First-principles data

HSE run on Sr2Sc (#166) finished: calculated band gap = 0.0 eV
vdW-DF-C09 run on SrMoF6 (#87), uniaxial strain ∥ [110]: -2% finished: net moment = 0.2 μB per atom
MS-B86bl run on CoNi3Ag2 (P2/m) finished: net moment = 0.6 μB per atom
HSE run on chalcopyrite copper indium sulfide (#122) finished: calculated band gap = 1.2 eV [measured: band gap 1.5 eV (optical absorption and thermoreflectance)]
LDA (VWN) run on AgGa2Al5 (#69) finished: density of states within about 0.2 eV of the Fermi level = 0.329 states/eV per atom
HSE run on Hf2CSn MAX phase (P63/mmc), +2.25% shear strain between [1-100] and [0001] finished: calculated band gap = 0.0 eV
GGA-PBEsol run on SrAgI3Br3 (#1) finished: volume = 40 Å³ per atom
TASK run on InGa2AlSb4 (#82) finished: mean electron mass = 0.06 electron masses
GGA-PBEsol run on EuSnSeTe (R-3m) finished: energy of formation = -1.1 eV per atom
r²SCAN run on RbLi2AsBr6 (#148) (remark: without LO-TO splitting) finished: top optical phonon = 286 cm⁻¹
GGA-PBEsol run on PbSi7C2Ge6 (#44) finished: volume = 19 Å³ per atom
GGA-PBEsol run on Al2SiS (#122) finished: hole mass (harmonic mean over directions) = 0.582 m_e, shear modulus (Hill average) = 33.13 GPa, Young's modulus (Hill average) = 85.67 GPa, elastic constant C11 = 95.56 GPa, elastic constant C12 = 58.31 GPa
LDA run on ordered AlP0.5As0.5 (#115), uniaxial strain ∥ [001]: -1.2% finished: energy relative to the unstrained cell = 0.760 meV/atom, uniaxial stress, positive in tension = -0.926 GPa
MS0 run on MgAg2SnTe4 (I-42m) (remark: doubtful: it includes the strain energy of another functional's geometry) finished: energy of formation = -0.3 eV per atom
r²SCAN run on CsLuSeTe (R3m) finished: static permittivity = 12
SevenNet-l3i5 (machine-learned potential) run on BaLa2ZnO5 (I4/mcm) finished: volume = 16 Å³ per atom [measured: volume 15.37 Å³/atom (diffraction)]
r²SCAN run on Ta2TiAl9 (#69) finished: volume = 16 Å³ per atom
r²SCAN run on ZrO2 (zirconium oxide) (#137), +1% biaxial strain parallel to (100) finished: energy relative to the unstrained cell = 1.762 meV/atom, mean in-plane stress, positive in tension = 2.735 GPa
PBEsol+D4 run on In2Al2PAs3 (#115), +2% biaxial strain parallel to (110) finished: volume = 25 Å³ per atom
GGA-PBEsol run on YAlN2 (#10) finished: bulk modulus = 181 GPa
HSE run on Mg2Cd2Te3S (Cm) finished: volume = 31 Å³ per atom
HSE run on Mg4ZnS4Se (#160) finished: calculated smallest direct gap = 3.288 eV
PBEsol on HSE06 bands+SOC run on CaAl2C2 (#164) finished: electron mobility at 300 K (mean over directions) = 203.4 cm²/(V s), electron mobility at 300 K (in the basal plane) = 269.9 cm²/(V s), electron mobility at 300 K (along c) = 70.39 cm²/(V s), hole mobility at 300 K (mean over directions) = 77.82 cm²/(V s), hole mobility at 300 K (in the basal plane) = 91.01 cm²/(V s), hole mobility at 300 K (along c) = 51.45 cm²/(V s)
PET-MAD-S 1.6 (machine-learned potential) run on Sc6PtAuIn4 (#139) finished: shear modulus (Hill average) = 32.16 GPa, Young's modulus (Hill average) = 83.47 GPa, elastic constant C11 = 112.4 GPa, elastic constant C12 = 30.31 GPa, elastic constant C13 = 60.45 GPa, elastic constant C33 = 93.09 GPa
EAM (force field) run on PtPd2 (P-3m1), +1% biaxial strain in the (0001) plane finished: energy relative to the unstrained cell = 3.125 meV/atom, mean in-plane stress, positive in tension = 3.325 GPa
HSE run on KRb3Sr4Bi3As (#107) finished: density = 4.072 g/cm³, mean distance to the nearest neighbour = 3.363 Å, lattice constant a = 8.008 Å, lattice constant c = 17.14 Å, mean distance from Bi to its 5 nearest neighbours = 3.426 Å, mean distance from As to its 5 nearest neighbours = 3.243 Å
PBEsol+DMFT run on L21 TiCu2Al finished: largest lasting moment of a d shell in the paramagnet = 0.157 μB, largest instantaneous moment of a d shell = 1.661 μB, mass enhancement of the quasiparticles = 1.149
HSE run on TiCuCoAl (#216), keeping the TiIrCoAl lattice finished: net moment = 0.3 μB per atom
r²SCAN run on Li2O (lithia) (#136), -3.6% equibiaxial strain in (110), other strain components zero finished: lowest optical phonon at the zone centre (negative if imaginary) = 107.9 cm⁻¹, mean electronic relative permittivity = 2.812, long-wavelength refractive index (mean over directions) = 1.677 [measured: unstrained Li2O (Fm-3m): electronic permittivity 2.68 (infrared reflectivity), refractive index 1.64 (at 590 nm)]
r2SCAN+D3(BJ)-ATM run on Nb2AgCl12 (#2) finished: volume = 25 Å³ per atom
HSE run on Ba2Cu3Ga (#25) finished: lowest optical phonon at the zone centre (negative if imaginary) = 61.10 cm⁻¹
r2SCAN+SOC run on HfTa2Al4 (I4/mmm) finished: energy of formation = -0.4 eV per atom